Calculated properties

Task: estimate the PBEsol result for In2GaSbAs2 in P3m1, No. 156.
Answer: D(E) averaged from about 0.2 eV below to about 0.2 eV above EF 0.072 states/eV per atom

Q: What does PBE give for Li2MgMn3O8 in R-3m, No. 166 (-1.6% isotropic strain within the (0001) plane)?
A: The average volume per atom is 9.8 Å³ per atom.

When SnTe (Fm-3m) is measured, the formation enthalpy is -61.9 kJ/mol (298.15 K).
Task: estimate the PBEsol result for rock-salt SnTe in Fm-3m.
Answer: E_f -0.29 eV per atom

Experiment gives unstrained NaI (Fm-3m) a volume of 33.90 Å³/atom (diffraction).
Q: What does PET-OMAD-S+D3(BJ) (machine-learned potential) give for NaI in Fm-3m, No. 225 (+1% isotropic strain within the (111) plane)?
A: The average volume per atom is 30.8 Å³ per atom.

Q: What does MACE-MPA-0 (machine-learned potential) give for MgCl2 in P42/mnm, No. 136 (-2% isotropic strain within the (001) plane)?
A: The E_strained − E_unstrained is 3.208 meV per atom and the average in-plane stress (σxx + σyy)/2 (tensile > 0) is -1.186 GPa.

Q: What does LDA give for Y3AlO6 in R3, No. 146 (-1.6% isotropic strain within the (0001) plane)?
A: The computed bandgap energy is 4.77 eV.

When unstrained GaN (wurtzite, P63mc) is measured, the electron mass is 0.2 m_e (at band edge).
Q: What does AM05 give for wurtzite GaN (-2% isotropic strain within the (0001) plane)?
A: The effective mass of electrons is 0.17 m_e.

In experiments on HfTiO4 (orthorhombic, Pbcn), the optical gap is 3.42 eV (film, annealed, indirect allowed transition, XPS Hf:Ti 0.38:0.62, optical absorption).
Task: estimate the PBEsol result for HfTiO4 in P-4m2, No. 115 (at the lattice parameters of HfZrO4).
Answer: computed bandgap energy 2.00 eV